Simulation summary

cubic NiBe₂B [Fm3̄m] by PBE → volume 7.8 Å³/atom
orthorhombic MgFeF₆ [Cmmm] by r2SCAN+U → volume 12.3 Å³/atom
rhombohedral FeCo₃Pt [R3m] by r²SCAN → volume 12.2 Å³/atom
triclinic Bi₂Sc₂Hf₃S₁₂ [P1] by r2SCAN+rVV10 → volume 23.7 Å³/atom
orthorhombic LaTiO₂N [I2₁2₁2₁] by HSE06 → volume 12.2 Å³/atom
Na2TiN2 [P42/mcm] by HSEsol → volume 18.1 Å³/atom
monoclinic Fe₇As [C2/m] by r²SCAN → volume 12.0 Å³/atom
rhombohedral MgIn₂Se₄ [R3̄m] by r2SCAN+rVV10 → volume 27.2 Å³/atom
orthorhombic MnAlF₅ [Cmcm] by r2SCAN+U → volume 12.1 Å³/atom [measured: volume 12.03 Å³/atom (diffraction)]
tetragonal RbZnPS₄ [I4̄] by r2SCAN+rVV10 → volume 25.4 Å³/atom
tetragonal LiCo₂AlO₄ [P4̄2m] by r2SCAN+U → volume 10.9 Å³/atom
tetragonal Rb₃KNa₂P₂ [P4̄m2] by r2SCAN+rVV10 → volume 28.4 Å³/atom
LaMn2Si2 [I4/mmm] by PBE → volume 17.1 Å³/atom [measured: volume 17.96 Å³/atom (diffraction)]
Pd3Pb2Te2 [R-3m] by r²SCAN → volume 23.6 Å³/atom [measured: Pd3Pb2Te2 (Pmmn): volume 23.04 Å³/atom (diffraction)]
LaCrO3 [Pnma] by r2SCAN+U → volume 11.8 Å³/atom [measured: volume 11.77 Å³/atom (diffraction)]
cubic Fe [Im3̄m], non-spin-polarized by r²SCAN → volume 10.2 Å³/atom [measured: Fe (Im-3m): volume 11.64 Å³/atom (10 K, diffraction)]
hexagonal YNiAs [P6₃/mmc] by r²SCAN → volume 18.1 Å³/atom
trigonal Ni₄Al₄SnSi [P3m1] by PBE → volume 14.3 Å³/atom
LiCrTiO4 [P-4m2] by r2SCAN+U → volume 10.3 Å³/atom
tetragonal CsKTl₂S₄ [I422] by r²SCAN → volume 29.3 Å³/atom
Fe9Ge3O16 [R3m] by r²SCAN → volume 10.4 Å³/atom
CsHo3Te5 [Pnma] by r2SCAN+rVV10 → volume 36.9 Å³/atom
cubic Li₃Y₃Sb₄ [I4̄3d] by r²SCAN → volume 23.1 Å³/atom
HfMo2 [Fd-3m] by r²SCAN → volume 17.9 Å³/atom [measured: volume 18.13 Å³/atom (diffraction)]
LiMnF3 [R3] by r²SCAN → volume 11.1 Å³/atom
monoclinic SrCuCrF₇ [C2/c] by HSE06 → volume 14.3 Å³/atom
rhombohedral K₂PbBi₃ [R3̄m] by r²SCAN → volume 36.0 Å³/atom
cubic Ta₂Ru₆B [Fm3̄m] by r²SCAN → volume 13.7 Å³/atom
β-RbCuC₂ by r²SCAN → volume 24.9 Å³/atom [measured: volume 24.47 Å³/atom (diffraction)]
orthorhombic NaFeF₃ [Cmcm] by PBE → volume 12.3 Å³/atom [measured: volume 11.95 Å³/atom (300 K, diffraction)]
cubic Na₄MoO₅ [F4̄3m] by r²SCAN → volume 19.6 Å³/atom [measured: Na4MoO5 (P-1): volume 12.72 Å³/atom (diffraction)]
(N4H4)(Cl2)2 [P-1] by r2SCAN+rVV10 → volume 15.7 Å³/atom